First-principles data

Formula	Space group	lab value	Method	Mean atomic volume [Å^3/atom]
wurtzite BeSe	#186	-	LDA	16
face-centered cubic Ni	-	volume = 10.94 Å³/atom (293 K, diffraction)	SCAN	10
anti-ThCr2Si2-type Gd2BiO2	-	-	MACE-MPA-0 (machine-learned potential)	21
FeCoPdAu	#47	-	SevenNet-l3i5 (machine-learned potential)	14